AlGa₅P₆ in P31m, No. 157 / HSE06+D3(BJ) / computed energy band gap 2.21 eV
ordered HfSe₁.₅S₀.₅, 2D sheet / DFT (PBE) / computed energy band gap 0.65 eV
ordered Na₀.₂₅Li₀.₇₅H in Pm3̄m, No. 221 / GW (G0W0@PBE) / computed energy band gap 5.44 eV
Cu, (111)-oriented film, with a thickness of about 10 Å / DFT-LDA / computed energy band gap 0.00 eV
orthorhombic tridymite (SiO₂) in C222₁, No. 20 / DFT (PBE) / computed energy band gap 5.47 eV; vs observed: SiO2 (phase not stated): band gap = 9.0 eV (indirect)
ordered Si₀.₅Ge₂.₅N₄ in I4̄, No. 82 / PBE0@PBE / computed energy band gap 4.46 eV
(112̄0) LuAuGe surface in P6₃mc, No. 186, 4.3 Å slab / DFT (PBE) / computed energy band gap 0.00 eV
elpasolite K₂LiAlF₆ in Fm3̄m, No. 225 / DFT (PBEsol) / computed energy band gap 7.30 eV
VCoSi in Pnma, (010) surface, 3.5 Å film / DFT-LDA / computed energy band gap 0.00 eV
(112̄0) ordered GaAs₀.₈Sb₀.₂ surface in R3m, No. 160, 4.1 Å slab / DFT (PBEsol) / computed energy band gap 1.36 eV
wurtzite CuCl in P6₃mc, No. 186 / HSEsol / computed energy band gap 2.25 eV; vs observed: CuCl (γ): band gap = 3.4 eV (direct)
(112̄0) In₂AlSbAs₂ surface in P3m1, No. 156, 8.7 Å slab / DFT (PBE) / computed energy band gap 0.98 eV
(112̄0) InBAsBi surface in R3m, No. 160, 6.2 Å slab / WC / computed energy band gap 0.00 eV
(010) Mg₂CdHgTe₄ surface in Cm, No. 8, 7.0 Å slab / HSE06@PBE / computed energy band gap 2.31 eV
MgCr₂Se₄ in Fd3̄m, No. 227 / DFT (PBE) / computed energy band gap 0.81 eV
(111) Au surface in Im3̄m, No. 229, 7.5 Å slab / DFT (PBEsol) / computed energy band gap 0.00 eV; vs observed: bulk Au (Fm-3m): band gap = 0 eV (a metal, no gap)